{"compound": "CuPt-ordered Ga2PAs", "space_group": "R3m", "system": "+1.5% uniaxial strain parallel to [0001]", "method": "GFN1-xTB (tight binding)", "remark": "without LO-TO splitting", "ω_max(Γ) [1/cm]": 291}
{"compound": "MnFe6Co", "space_group": "P4/mmm", "system": "-1% biaxial strain in the (001) plane", "method": "PBEsol", "net magnetization [μB/atom]": 2.05}
{"compound": "orthorhombic AlPtCo2", "space_group": "Pmmm", "method": "PBEsol", "d_max from Co to its first coordination shell [angstrom]": 2.677}
{"compound": "delafossite TaAgN2", "system": "+2% biaxial (0001) strain at constant perpendicular cell length", "method": "r²SCAN", "nearest-neighbor distance averaged over all atoms [angstrom]": 2.117, "distance from silver to the closest atom in its first coordination shell [angstrom]": 2.117, "d_max from Ag to its first coordination shell [angstrom]": 2.117}
{"compound": "cubic CdNa2Si", "space_group": "F-43m", "method": "PBE+SOC", "remark": "doubtful", "D(E) averaged from about 0.2 eV below to about 0.2 eV above E_F [states/eV per atom]": 0.062}
{"compound": "Ga3Al3AsP5", "space_group": "P1", "method": "SCAN", "remark": "doubtful: it includes the strain energy of another functional's geometry", "heat of formation [eV atom⁻¹]": -0.58}
{"compound": "ZrSSe", "space_group": "P3m1", "method": "rVV10", "lattice parameter a [angstrom]": 3.761, "c [angstrom]": 6.012, "mass density [g cm⁻³]": 4.561, "nearest-neighbor distance averaged over all atoms [angstrom]": 2.632}
{"compound": "rhombohedral MnVSr3O8", "space_group": "R3m", "system": "+3% biaxial (0001) strain at constant perpendicular cell length", "method": "PBEsol", "directionally averaged hole effective mass (harmonic mean) [m_0]": 3.685, "maximum local spin moment [μ_B]": 1.589, "strain-induced change in total energy [meV/atom]": 11.78, "direction-averaged in-plane stress σ_ip (positive for tension) [GPa]": 4.610}
{"compound": "trigonal Al2YN3", "space_group": "P3m1", "method": "PBEsol", "theoretical E_gap [eV]": 2.12}
{"compound": "orthorhombic EuBa3Si8", "space_group": "Cmmm", "method": "SevenNet-l3i5 (machine-learned potential)", "heat of formation [eV atom⁻¹]": -0.35}
{"compound": "trigonal GaInNAs", "space_group": "P3m1", "system": "+1.6% isotropic strain within the (0001) plane", "method": "PBEsol", "volume per atom [Å3/atom]": 19.0}
{"compound": "Pt2Mo-type VNi2", "space_group": "Immm", "system": "-2% uniaxial strain along [100]", "method": "PET-OMAD-S (machine-learned potential)", "remark": "without LO-TO splitting", "ω_max(Γ) [1/cm]": 285}
{"compound": "monoclinic Al8As7Sb", "space_group": "Pm", "system": "-2.4% uniaxial strain parallel to [010]", "method": "TPSS", "remark": "doubtful", "directionally averaged hole effective mass (harmonic mean) [m_0]": 0.316}
{"compound": "tetragonal Ni6Ca2P5", "space_group": "I4/mmm", "system": "pressurized to 4 GPa", "method": "revPBE", "theoretical E_gap [eV]": 0.00}
{"compound": "tetragonal MoZr2N3", "space_group": "I4/mmm", "method": "MACE-MPA-0 (machine-learned potential)", "elastic stiffness c44 [GPa]": 67.02, "ω_max(Γ) of the simulation cell [1/cm]": 497.7, "Poisson's ratio (Voigt–Reuss–Hill average)": 0.332, "polycrystalline longitudinal elastic wave velocity v_l [km/s]": 7.303, "transverse sound velocity v_t of the polycrystalline aggregate [km/s]": 3.659, "Debye temperature from elastic wave velocities [K]": 538.5}
{"compound": "monoclinic SnInZn3Ag3", "space_group": "Pm", "method": "PBEsol", "volume per atom [Å3/atom]": 18.3}
{"compound": "trigonal NbTa3C2N2", "space_group": "P3m1", "method": "LDA", "remark": "doubtful: it includes the strain energy of another functional's geometry", "heat of formation [eV atom⁻¹]": -0.59}
{"compound": "cubic SbTe", "space_group": "Fm-3m", "system": "relaxed from the rocksalt structure", "method": "PBE+D3(BJ)", "bulk modulus K [GPa]": 58}
{"compound": "rhombohedral Zr5C2N3", "space_group": "R-3m", "method": "PBE", "lattice parameter a [angstrom]": 3.285, "c [angstrom]": 40.16, "mass density [g cm⁻³]": 6.931, "nearest-neighbor distance averaged over all atoms [angstrom]": 2.308}
{"compound": "tetragonal ZrSi5N8", "space_group": "I-4", "method": "PBEsol", "static relative permittivity": 16.3}
{"compound": "BaSrZrNbO6", "space_group": "F-43m", "system": "+1.6% biaxial strain in the (110) plane, other dimensions held", "method": "PBEsol", "theoretical E_gap [eV]": 0.00}
{"compound": "orthorhombic ReW2NbS8", "space_group": "Pmm2", "method": "GFN1-xTB (tight binding)", "remark": "doubtful: it relaxed to a cell whose proportions differ from the given one's by over 8%", "theoretical E_gap [eV]": 0.00}
{"compound": "triclinic Mg3GeZn2O6", "space_group": "P1", "method": "PBEsol", "theoretical E_gap [eV]": 1.44}
{"compound": "antifluorite Li2S", "space_group": "Fm-3m", "method": "PBE", "volume per atom [Å3/atom]": 15.4, "measured": "volume 15.62 Å³/atom (diffraction)"}